{"compound": "ordered ZnGe0.5Si0.5N2", "space_group": "Pc, no. 7", "method": "PBE+D3(BJ)", "calculated widest gap in the density of states around EF [eV]": 2.758, "calculated energy separation between the highest filled and lowest empty states [eV]": 2.758}
{"compound": "YLa3O6", "space_group": "P3m1, no. 156", "method": "PBEsol", "calculated widest gap in the density of states around EF [eV]": 3.849, "calculated energy separation between the highest filled and lowest empty states [eV]": 3.849}
{"compound": "NbYBa2O6", "space_group": "Fm-3m, no. 225", "system": "neutral antisite yttrium on the barium sublattice, simulation box of 30 atoms", "method": "TPSS", "calculated widest gap in the density of states around EF [eV]": 2.983, "calculated energy separation between the highest filled and lowest empty states [eV]": 0.000, "experiment": "undoped NbYBa2O6 (Fm-3m): band gap = 3.8 eV (powder, diffuse reflectance)"}
{"compound": "LaYAl2O6", "space_group": "Imm2", "system": "neutral O vacancy (site 2 of 3), 60-atom cell", "method": "HSE06+D3(BJ)-ATM", "calculated widest gap in the density of states around EF [eV]": 3.224, "calculated energy separation between the highest filled and lowest empty states [eV]": 2.509}
{"compound": "beta-Mn2V2O7", "space_group": "C2/m", "method": "PBE", "calculated widest gap in the density of states around EF [eV]": 0.235, "calculated energy separation between the highest filled and lowest empty states [eV]": 0.235, "experiment": "band gap = 1.75 eV (beta, monoclinic thortveitite-like, powder, UV-vis diffuse reflectance)"}
{"compound": "Cd2HgZnS4", "space_group": "P3m1", "system": "neutral Cd-on-Zn antisite, 32-atom cell", "method": "HSE06@PBE", "calculated widest gap in the density of states around EF [eV]": 1.557, "calculated energy separation between the highest filled and lowest empty states [eV]": 1.557}
{"compound": "ordered MoS1.75Se0.25", "space_group": "P3m1, no. 156", "method": "GFN1-xTB (tight binding)", "remark": "doubtful: it relaxed to a cell whose proportions differ from the given one's by over 8%", "calculated widest gap in the density of states around EF [eV]": 0.467, "calculated energy separation between the highest filled and lowest empty states [eV]": 0.467}
{"compound": "InGaN2", "space_group": "R3m", "system": "neutral N vacancy (next to 3 Ga and 1 In), 28-atom cell", "method": "PBE", "calculated widest gap in the density of states around EF [eV]": 1.346, "calculated energy separation between the highest filled and lowest empty states [eV]": 0.000, "experiment": "In0.5Ga0.5N (alloy, wurtzite, P63mc): band gap = 1.75 eV (film, 295 K, optical absorption)"}